DFT results

## Ag$_{3}$BiSe$_{4}$ in P$\bar{4}$3m
AM05 results
polycrystalline Poisson's ratio ν (Hill average): 0.437
longitudinal acoustic velocity (polycrystalline average): 3.075 km/s
transverse sound velocity v$_{t}$ of the polycrystalline aggregate: 1.030 km/s
θ$_{D}$ from elastic constants: 114.2 K

## GaAl$_{3}$PN$_{3}$ in Pm
PET-OMAD-S (machine-learned potential) results
formation energy: -0.91 eV atom⁻¹

## YRhGe3 in I4mm
OFR2 results
formation energy: -0.63 eV atom⁻¹

## Mg$_{2}$Hf$_{5}$Zr$_{3}$Zn$_{2}$ in Imm2
GGA-PBEsol results
average distance d$_{avg}$ from Hf to the 12 nearest atoms: 3.102 angstrom

## LaSb$_{2}$O$_{4}$I in P4/mmm
GGA-PBEsol results
remark: without LO-TO splitting
highest Γ-point phonon frequency: 500 cm⁻¹

## CaMgAu$_{2}$In$_{2}$ in P$\bar{3}$m1, in the unit cell of SrMgAu$_{2}$In$_{2}$
r²SCAN results
average nearest-neighbor distance: 2.915 angstrom
⟨d$_{NN}$⟩ (Ca site, 14-fold coordination): 3.560 angstrom

## Zn$_{4}$OTe$_{3}$ in P$\bar{4}$3m
GGA-PBEsol results
remark: doubtful
DOS within ~0.2 eV of E$_{F}$: 0.274 states/eV per atom

## A15 V$_{3}$Sn, +0.5% (001) biaxial strain
HSE results
average volume per atom: 14.9 A^3/atom
observed: unstrained V3Sn (Pm-3n): volume = 15.23 Å³/atom (diffraction)

## BaAgSeF in P4/nmm, +3% axial strain in the [100] direction
PET-OMAD-S+D3(BJ) (machine-learned potential) results
remark: without LO-TO splitting
highest Γ-point phonon frequency: 261 cm⁻¹

## LaScZn2 in P4/mmm
WC results
calculated electronic band gap: 0.00 eV

## Sn$_{3}$Ge$_{5}$ in Pmm2
r²SCAN results
remark: without LO-TO splitting
highest Γ-point phonon frequency: 261 cm⁻¹

## Cs$_{2}$SiS$_{3}$ in C2/m, -2.25% axial strain in the [010] direction
r²SCAN results
E$_{strained}$ − E$_{unstrained}$: 1.878 meV per atom
applied uniaxial stress (σ > 0 for tension): -0.820 GPa

## Ga$_{2}$SeTe$_{2}$ in Imm2
GGA-PBEsol results
remark: doubtful
effective mass of electrons: 0.27 mₑ

## Ti$_{5}$Cr in Cmmm
GGA-PBEsol results
average volume per atom: 15.6 A^3/atom

## GeSn$_{10}$C in P3m1
PET-OMat-S (machine-learned potential) results
average volume per atom: 32.2 A^3/atom

## Hf$_{3}$S$_{2}$Se$_{2}$Te$_{2}$ in P3m1, -2.25% (0001) biaxial strain
rev-vdW-DF2 results
DOS within ~0.2 eV of E$_{F}$: 0.242 states/eV per atom

## CoIr$_{3}$ in P4/mmm
GGA-PBEsol results
average volume per atom: 13.2 A^3/atom

## MgLaZnIn$_{2}$ in I$\bar{4}$m2
PBEsol+D3(BJ) results
average volume per atom: 22.9 A^3/atom

## NaSrSeCl in R3m
GGA-PBEsol results
remark: doubtful
reciprocal of the direction-averaged inverse hole effective mass: 1.016 mₑ

## YbCu2Si2 in I4/mmm
MACE-MPA-0 (machine-learned potential) results
min. optical phonon freq. at Γ (imag. as negative): 101.8 cm⁻¹

## MgCuZnCdSe$_{4}$ in I$\bar{4}$
GGA-PBEsol results
DOS within ~0.2 eV of E$_{F}$: 0.637 states/eV per atom

## La$_{2}$SbTe in P4/mmm
WC results
calculated electronic band gap: 0.00 eV

## BaAg$_{2}$Ga$_{3}$ in P6/mmm
r²SCAN results
average volume per atom: 21.4 A^3/atom

## HfTiSi$_{2}$S$_{8}$ in I$\bar{4}$m2
r2SCAN+D3(BJ)-ATM results
average volume per atom: 19.9 A^3/atom